DFT results

In the lab, unstrained Nb3Sb (Pm-3n) shows a volume of 18.19 Å³/atom (diffraction). When cubic Nb3Sb (Pm-3n) (-1% axial strain in the [001] direction) is calculated with PBEsol, the average volume per atom is 17.8 Å³ per atom.
We ran r2SCAN on tetragonal NaLiWO4 (I-4) and found that its average volume per atom is 16.0 Å³ per atom.
When C22H4F8O2 (P-1) at ambient pressure is measured, the volume is 11.08 Å³/atom (296 K, diffraction). We ran r2SCAN+D3(BJ) on C22H4F8O2 (P-1) (at 4 GPa) and found that its average volume per atom is 9.0 Å³ per atom.
When rhombohedral Zn6S5Te (R3) is calculated with Stillinger-Weber (force field), the average volume per atom is 21.4 Å³ per atom.
When Ca2ZnGe (Fm-3m) is calculated with HSE06, the average volume per atom is 24.5 Å³ per atom.
When Pt3Cu4 (R3m) (+3% biaxial strain in the (10-10) plane) is calculated with PBEsol, the average volume per atom is 13.7 Å³ per atom.
We ran r2SCAN on triclinic Sn4SiCGe4 (P1) and found that its average volume per atom is 23.9 Å³ per atom.
When Y3AlTe6 (R-3) (at 4 GPa) is calculated with MACE-MPA-0 (machine-learned potential), the average volume per atom is 29.9 Å³ per atom.
We ran rVV10 on triclinic C4H9NO2Se (P-1) (at p = 6 GPa) (remark: doubtful: the cell isn't fully relaxed) and found that its average volume per atom is 7.5 Å³ per atom.
When trigonal Ga2Al2Se3S (P3m1) (at p = 2 GPa) is calculated with PET-OMAD-S+D3(BJ) (machine-learned potential), the average volume per atom is 21.4 Å³ per atom.
When unstrained KTlO (C2/m) is measured, the volume is 23.41 Å³/atom (diffraction). When monoclinic KTlO (C2/m) (-2.4% axial strain in the [010] direction) is calculated with PBEsol, the average volume per atom is 22.7 Å³ per atom.
When Sr3N2 (C2/m) (+3% uniaxial strain along [100]) is calculated with PET-OMat-S (machine-learned potential), the average volume per atom is 21.9 Å³ per atom.
In the lab, C10H12N2O8S2 (P-1) shows a volume of 10.53 Å³/atom (diffraction). When triclinic C10H12N2O8S2 (P-1) is calculated with HSE06+D3, the average volume per atom is 10.3 Å³ per atom.
We ran HSE06 on NbV5 (Cmmm) and found that its average volume per atom is 13.9 Å³ per atom.
When unstrained TiPdGe (P-62m) is measured, the volume is 15.52 Å³/atom (293 K, diffraction). We ran r2SCAN on orthorhombic TiPdGe (Pnma) (-0.5% (100) biaxial strain) and found that its average volume per atom is 15.4 Å³ per atom.
We ran r2SCAN on orthorhombic Ba2RhPdSn4 (Amm2) (at p = 1.5 GPa) and found that its average volume per atom is 26.6 Å³ per atom.